First-principles data

AsS₂SbSc₄ (space group R-3m) ((2+2) SL) was studied in rMS-RPBEl (remark: doubtful: it includes the strain energy of another functional's geometry), where its ΔEf equals -1.49 eV/atom. MnNi₆Sn (space group P4/mmm) ((1+1) SL) was studied in DFT-PBEsol, where its crystallographic density Dx equals 9.406 g/cm^3, its mean nearest-neighbour distance equals 2.488 Å, its a-axis lattice constant equals 3.615 Å, its cell length c equals 7.101 Å, its Mn–neighbour distance averaged over the 12 closest atoms equals 2.496 Å and its Sn–neighbour distance averaged over the 12 closest atoms equals 2.588 Å. As measured, TiO2 (I41/amd) has a volume of 11.36 Å³/atom (diffraction). anatase TiO2 (space group I41/amd) was studied in PBEsol+U, where its volume equals 11.7 Å³ per atom. ordered Ba₀.₅Sr₀.₅At₂ (space group P-3m1) ((2+2) SL) was studied in rev-vdW-DF2, where its volume equals 51.0 Å³ per atom. Within DFT-r2SCAN, Al₂CuLiS₄ (space group I-4) (remark: doubtful) is found to have a harmonic average of the effective mass of holes over crystal directions of 1.579 mₑ. Within PBEsol+D3(BJ), C₂Cu₂N₂SSe (space group Pm) ((1+1) SL) is found to have a me* of 0.51 mₑ. Sc2C3N6 (space group C2/m) was studied in DFT-PBEsol, where its ΔEf equals -0.75 eV/atom. Within PBEsol+DMFT, CMgNb₂ (space group R-3m) is found to have a calculated bandgap energy of 0.00 eV. MgCdY6Al4 (space group P4/mmm) (2 + 2 superlattice) was studied in DFT-r2SCAN, where its crystallographic density Dx equals 4.398 g/cm^3 and its mean nearest-neighbour distance equals 3.143 Å. GeTi₃ (space group Pm-3n) was studied in DFT-r2SCAN, where its volume equals 16.0 Å³ per atom. Within PET-OMAD-S (machine-learned potential), Nb6TeS (space group P-3) (3 + 3 superlattice) is found to have a shear modulus (VRH average) of 74.79 GPa, a VRH-averaged elastic modulus E of 195.2 GPa, a Hill-averaged Poisson ratio of 0.305, a vL (polycrystal) of 5.499 km s⁻¹, a polycrystalline transverse sound velocity of 2.913 km s⁻¹ and a Debye characteristic temperature from elastic data of 377.8 K. Within HISS, Ge₃SiTaZr (space group Pmm2) ((2+2) SL) is found to have a calculated bandgap energy of 0.00 eV. AlAsGaIn₂N₃ (space group P3m1) ((2+2) SL) was studied in DFT-r2SCAN, where its crystallographic density Dx equals 5.783 g/cm^3, its mean nearest-neighbour distance equals 2.047 Å, its a-axis lattice constant equals 3.551 Å, its cell length c equals 23.31 Å, its mean nearest-neighbour (NN) separation for gallium equals 1.931 Å and its mean nearest-neighbour (NN) separation for aluminum equals 1.866 Å. Within DFT-r2SCAN, Mg2TiVIr2Zn2 (space group Pmn21) (2 + 2 superlattice) is found to have a ΔEf of -0.42 eV/atom. ordered ZrSi₀.₅Ge₁.₅ (space group Amm2) was studied in HISS, where its volume equals 17.4 Å³ per atom. GeHgSe (space group Pmmn) was studied in PET-OMAD-S+D3(BJ) (machine-learned potential), where its volume equals 22.6 Å³ per atom.